Formula; Space group; experiment; Method; Volume per atom [Å³ per atom]
sodium magnesium fluoride; #63; NaMgF3 (Pnma): volume 11.15 Å³/atom (25 K, diffraction); r²SCAN; 11
Ba3CaTe2S3; P63/mcm; -; r²SCAN; 31
double perovskite Ba₂YSbO₆; -; -; r²SCAN; 15
ZrAu₂; #139; -; r²SCAN; 19
Pa₂Mo; #140; -; r2SCAN+rVV10; 22
Ba₃Mo₂O₉; #194; -; r²SCAN; 15
Cs₂Mg₂W₃O₁₂; #198; volume 16.94 Å³/atom (296 K, diffraction); r2SCAN+rVV10; 17
La₃ScSb₂; #115; -; r2SCAN+rVV10; 31
RaBaO2; Pmmn; -; r²SCAN; 22
Ra₂BaTiO₅; #46; -; r²SCAN; 19
LaAuAs2; Pnma; -; r2SCAN+rVV10; 22
BaPd; #63; -; r2SCAN+rVV10; 30
BaCeN₂; #166; -; r²SCAN; 19
PbTi₃O₈; #113; -; r2SCAN+rVV10; 11
BaCa2(O2)3; C2/c; -; r2SCAN+rVV10; 14
sodium orthoantimonate; #13; volume 12.21 Å³/atom (diffraction); r²SCAN; 12
YIr₃B₂; #191; YIr3B2 (C2/m): volume 13.18 Å³/atom (diffraction); r2SCAN+rVV10; 13
NaHf₄Os₃Au₂; #123; -; r²SCAN; 18
V₂Si₂O₉; #164; -; r²SCAN; 16
SrSc₂Cu₇; #166; -; r²SCAN; 18
chalcopyrite copper aluminum disulfide; -; volume 18.57 Å³/atom (diffraction); r2SCAN+rVV10; 18
BaCuAu; #187; -; GGA-PBE; 27
BaAu2; P6/mmm; volume 27.44 Å³/atom (diffraction); GGA-PBE; 29
Ba₂CaBiO₆; #148; -; r²SCAN; 16
GdBrCl₂; #63; -; r2SCAN+rVV10; 25
KY2AgS4; R3m; -; r²SCAN; 25
Na₂DyCl₅; #14; -; r2SCAN+rVV10; 26
HfCo₂SiC; #63; -; r²SCAN; 12
La₃Au₄Ge₄; #71; -; r²SCAN; 23
CsZnCl₃; #194; -; r2SCAN+rVV10; 27
yttrium monohydride; #131; -; r2SCAN+rVV10; 17
LaHfTa₅Mo₃; #129; -; r²SCAN; 19